r2SCAN+U run on HoMnO3 (P63cm) (remark: 4f moments left out) finished: local spin moment on Mn = 3.27 μB; vs measured: ordered moment 3.5 μB (hexagonal, for Mn, 4.2 K)
LAK run on α-MnAs (P63/mmc) finished: local spin moment on Mn = 3.99 μB, local spin moment on As = 0.20 μB; vs measured: ordered moment 3.4 μB (NiAs type, for Mn), ordered moment 0.23 μB (NiAs type, for As, antiparallel to Mn moment, ferromagnetic state, neutron diffraction)
PBE+U run on MnGeAs2 (I-42d) finished: local spin moment on Mn = 4.37 μB
DFT (LDA) run on MnPS3 (C2/m) finished: local spin moment on Mn = 0.00 μB; vs measured: ordered moment 4.43 μB (for Mn, by neutron diffraction)